Within PBEsol, MgZr₃ intermetallic (#221) is found to have a volume of 21.6 Å^3/atom. In experiments on NbB (Cmcm), the volume is 11.39 Å³/atom (diffraction). CrB-type niobium monoboride (#63) was studied in MACE-MPA-0 (machine-learned potential), where its volume equals 11.5 Å^3/atom.